DFT results

Compound	Symmetry	System	Theory	Remark	Result	observed
cubic Co₃Al	Fm-3m	-	PBEsol+DMFT	-	largest screened d-shell local moment in the paramagnetic phase 1.584 Bohr magnetons; largest instantaneous d-shell moment m_inst 1.865 Bohr magnetons; mass enhancement m*/m 5.106	-
MoPt6Zn	P4/mmm	-	MACE-MPA-0 (machine-learned potential)	-	C44 106.3 GPa; ν_VRH 0.331; longitudinal sound speed in the polycrystalline material 4.502 km s⁻¹; speed of sound (shear waves, polycrystal) 2.265 km s⁻¹; Θ_D (elastic) 304.1 K	-
rhombohedral Se₄O₉	R-3	ε_biax = -3% in the (0001) plane, all other strains zero	LDA	-	calculated E_gap 1.66 eV	-
rhombohedral cesium hexachloroantimonate (CsSbCl₆)	R-3	(0001) plane strained biaxially by +2.4%	PET-OMat-S (machine-learned potential)	-	mean atomic volume 36.1 Å3/atom	-
A15 Ti3Ir	Pm-3n	-	HSE12s	without LO-TO splitting	highest Γ-point phonon frequency 333 cm⁻¹	-
tetragonal Ta₂WC₂Si	I4mm	-	optB86b-vdW	doubtful: it includes the strain energy of another functional's geometry	ΔH_f -0.17 eV per atom	-
Mg6Ga3Si2Ge	C2	-0.8% biaxial strain in the (001) plane	r2SCAN	-	mean atomic volume 19.1 Å3/atom	-
Zn3Si	P63/mmc	-	r2SCAN-L	doubtful: it relaxed to a cell whose proportions differ from the given one's by over 8%	mean atomic volume 15.9 Å3/atom	-
cubic perovskite CsHgF₃	-	ε_biax = -3.6% in the (111) plane, all other strains zero	r2SCAN	-	effective mass of electrons 0.35 m_0	-
monoclinic Rb₂TiCl₂Br₄	C2/m	-	LDA	doubtful	harmonic average of the effective mass of holes over crystal directions 2.000 m_0	-
orthorhombic Ga₂Al₂P₃As	Pmm2	-	HISS	-	calculated E_gap 2.38 eV	-
tetragonal Ti₂AlAg	P4/mmm	-	EAM (force field)	-	Voigt–Reuss–Hill shear modulus 23.62 GPa; Hill Young's modulus E_H 64.82 GPa; C11 108.6 GPa; C12 92.46 GPa; C13 70.45 GPa; C33 91.68 GPa	-
monoclinic Na₂LaBiTe₃S	Pm	-	PET-OMat-S (machine-learned potential)	-	bulk elastic modulus 26 GPa	-
monoclinic HgBiSbF₈	Cm	-	r2SCAN	-	effective mass of electrons 1.48 m_0	-
InGaS2Se	Cmc21	-2.25% uniaxial strain along [010]	evGW@r2SCAN	-	calculated direct gap E_g,dir 2.836 eV	-
tetragonal AgIn₂PS₂	I-4m2	-	PBEsol	-	mean atomic volume 24.4 Å3/atom	-
orthorhombic Re₂NiSn₃	Cmmm	-	PBEsol	-	mean atomic volume 19.1 Å3/atom	-
HfCu3Se4	P-43m	-	AM05	-	average DOS within approximately ±0.4 eV of the Fermi level 0.680 states/eV per atom	-
orthorhombic Sn₂OFBr	Cmme	-	PBEsol	-	static k value 55.8	-
orthorhombic TaTi₃V₂Cu₂	Pmm2	-	r2SCAN+D3(BJ)	-	ΔH_f 0.00 eV per atom	-
orthorhombic BaCd₂Ge₂	Fmmm	-	r2SCAN	-	average DOS within approximately ±0.4 eV of the Fermi level 0.249 states/eV per atom; highest zone-center phonon frequency of the computed cell 214.4 cm⁻¹	-
monoclinic Mg₃Zn₃GeS₈	C2/m	-	PBEsol	-	lowest zone-center optical phonon frequency (negative if imaginary) -112.3 cm⁻¹	-
orthorhombic Cd₃ZnO₄	Cmmm	-	PBE0-1/3	-	calculated direct gap E_g,dir 2.290 eV	Cd3ZnO4 (alloy, Fm-3m): optical gap = 2.8 eV
rhombohedral RhPd	R-3m	-	vdW-DF2	-	resistivity–mean free path product in the basal plane 4.670 10⁻¹⁶ Ω m²; ρλ along the c-axis 4.691 10⁻¹⁶ Ω m²	-